Computed values

When orthorhombic Bi2ZnB2O7 [Pba2, No. 32] is calculated with optB86b-vdW, the heat of formation is -1.92 eV per atom.
We ran AM05 on As2O5 [P212121] and found that its mean atomic volume is 12.4 Å3/atom. As measured, it has a volume of 12.07 Å³/atom (diffraction).
We ran PBE0 on monoclinic double perovskite Sr2YbNbO6 and found that its calculated minimum direct band gap is 5.70 eV.
When rock-salt KBr [Fm-3m, No. 225] is calculated with AM05, the elastic stiffness coefficient c33 is 28.8 GPa, the elastic stiffness coefficient c44 is 5.3 GPa and the elastic stiffness coefficient c66 is 5.3 GPa. In experiments on KBr (Fm-3m), the C44 is 5.05 GPa (single crystal, 293 K, ultrasonic).
When cubic BaZrO3 [Pm-3m] is calculated with PBE+D3, the mean atomic volume is 14.8 Å3/atom. Measurements on it find a volume of 14.73 Å³/atom (diffraction).
When hcp Os is calculated with HSE06, the aggregate shear modulus is 305 GPa, the isotropic modulus of elasticity E is 749 GPa, the ν (polycrystalline) is 0.227, the elastic stiffness coefficient c11 is 838 GPa, the elastic stiffness coefficient c12 is 248 GPa and the elastic stiffness coefficient c13 is 249 GPa. Experimentally, Os (P63/mmc) has a shear modulus of 275.2 GPa (single crystal, Hill average of measured single-crystal constants), a Young's modulus of 675.2 GPa (single crystal, Hill average of measured single-crystal constants), a Poisson's ratio of 0.253 (A3 (hcp)), a C11 of 749.5 GPa (single crystal, 300 K), a C12 of 229.9 GPa (single crystal, 300 K) and a C13 of 217.8 GPa (single crystal, 300 K).
When B20 PdGa is calculated with PBE+D3, the mean atomic volume is 14.7 Å3/atom. Measurements on PdGa (P213) find a volume of 14.68 Å³/atom (295 K, diffraction).
We ran r²SCAN+rVV10 on Sr2CuO2Br2 [I4/mmm] and found that its cell parameter a is 3.970 angstrom and its c lattice constant is 17.254 angstrom. In the lab, Sr2CuO2Br2 (I4/mmm) shows a = 3.991, c = 17.136 Å (single crystal, single-crystal X-ray diffraction).
We ran HSE06+D3 on A15 Nb3Pb [Pm-3n, No. 223] and found that its heat of formation is -0.06 eV per atom. Measurements on it find a formation enthalpy of -41.6 kJ/mol (high-temperature direct synthesis calorimetry).
We ran HSE06 with spin-orbit coupling on tetragonal rutile SnO2 (structure from r2SCAN relaxation) and found that its calculated minimum direct band gap is 2.85 eV. In the lab, it shows a band gap of 3.5 eV (approximate).
We ran SCAN on wurtzite CdS (remark: without LO-TO splitting) and found that its ω_max(Γ) is 293 cm-1. Measurements on CdS (F-43m) find a highest zone-centre phonon of 246 cm⁻¹ (film, 4.1 nm, 100 K, in situ resonant Raman).
When cubic TlMnCl3 is calculated with LDA (remark: in its own antiferromagnetic order), the magnetic moment per atom is 0.00 μ_B/atom.